{"formula": "Hf2O6Zr", "sg": "I4/mmm", "case": "pressure: 4 GPa", "xc": "r²SCAN", "volume [Å³ per atom]": 10.6}
{"formula": "Mg6O5S", "sg": "P2/m", "case": "-2.25% uniaxial strain along [010]", "xc": "PBEsol", "volume [Å³ per atom]": 10.6}
{"formula": "Co6Ge4HfSi2", "sg": "P-6m2", "xc": "MACE-MPA-0 (machine-learned potential)", "volume [Å³ per atom]": 12.9}
{"formula": "NiBr2", "sg": "R-3m", "case": "+1.6% biaxial strain in the (0001) plane", "xc": "PBE+D3(BJ)", "volume [Å³ per atom]": 23.6, "experiment": "unstrained NiBr2 (R-3m): volume 24.21 Å³/atom (diffraction)"}
{"formula": "Al2AsInSb2", "sg": "Cm", "xc": "r2SCAN+D4", "volume [Å³ per atom]": 28.5}
{"formula": "GaIn3S2Se2", "sg": "P3m1", "case": "biaxial ε_∥ = +3%, (0001) plane", "xc": "PET-OMat-S+D3(BJ) (machine-learned potential)", "volume [Å³ per atom]": 27.7}
{"formula": "FeMnNi6", "sg": "P4/mmm", "xc": "PET-OMat-S (machine-learned potential)", "volume [Å³ per atom]": 11.2}
{"formula": "trigonal tellurium", "case": "biaxial ε_∥ = -2.4%, (0001) plane", "xc": "r2SCAN+D3(BJ)", "volume [Å³ per atom]": 32.9, "experiment": "unstrained Te (P3121): volume 33.99 Å³/atom (diffraction)"}
{"formula": "HfO8Zr3", "sg": "Pmm2", "case": "biaxial ε_∥ = +2%, (001) plane", "xc": "PET-MAD-S 1.6 (machine-learned potential)", "volume [Å³ per atom]": 11.6}
{"formula": "Ge2O6SnZr", "sg": "R3m", "case": "biaxial ε_∥ = +1%, (10-10) plane", "xc": "MACE-MPA-0 (machine-learned potential)", "volume [Å³ per atom]": 14.8}
{"formula": "GaInTe2", "sg": "P-6m2", "xc": "PBE+D3(BJ)", "volume [Å³ per atom]": 32.3}
{"formula": "TiBiFe2O6", "sg": "R3", "xc": "PBEsol", "remark": "not the ground state", "volume [Å³ per atom]": 11.5}
{"formula": "germanium(IV) sulfide", "sg": "Pa-3", "xc": "vdW-DF-cx", "volume [Å³ per atom]": 18.4, "experiment": "GeS2 (I-42d): volume 22.88 Å³/atom (diffraction)"}
{"formula": "K8S3Se", "sg": "Pm-3m", "xc": "PBE+D3(BJ)", "volume [Å³ per atom]": 33.8}
{"formula": "O6SnSr2Zr", "sg": "P4/mmm", "xc": "rigid-ion Morse (force field)", "volume [Å³ per atom]": 14.0}
{"formula": "AlInO3", "sg": "P63/mmc", "xc": "PET-OMAD-S (machine-learned potential)", "volume [Å³ per atom]": 10.9}
{"formula": "Ba2SnPbO6", "sg": "P4/mmm", "case": "at 2.5 GPa", "xc": "PET-OMAD-S (machine-learned potential)", "volume [Å³ per atom]": 14.7}
{"formula": "AsIW", "sg": "P-6m2", "xc": "rev-vdW-DF2", "volume [Å³ per atom]": 21.4}
{"formula": "thallium gallium telluride", "sg": "I4/mcm", "xc": "r²SCAN", "volume [Å³ per atom]": 31.8, "experiment": "volume 30.48 Å³/atom (diffraction)"}
{"formula": "Li2MgO4Zr", "sg": "I-4m2", "case": "+0.8% [001] uniaxial strain", "xc": "PET-MAD-S 1.6 (machine-learned potential)", "volume [Å³ per atom]": 10.0}
{"formula": "wurtzite indium(III) arsenide", "sg": "P63mc", "case": "+2% [1-100] uniaxial strain", "xc": "PBEsol+D3(BJ)", "volume [Å³ per atom]": 27.5, "experiment": "unstrained InAs (F-43m): volume 27.79 Å³/atom (diffraction)"}
{"formula": "manganese selenate", "sg": "Cmcm", "case": "collinear AFM, moments changing sign from one (001) plane to the next", "xc": "PBEsol", "volume [Å³ per atom]": 12.9, "experiment": "MnSeO4 (Pnma): volume 13.39 Å³/atom (diffraction)"}
{"formula": "Ge3N8Si3", "sg": "R3", "case": "-2.4% [0001] uniaxial strain", "xc": "MACE-MPA-0 (machine-learned potential)", "volume [Å³ per atom]": 10.6}
{"formula": "As3Cd2Na5", "sg": "I4/mmm", "xc": "LDA", "volume [Å³ per atom]": 22.3}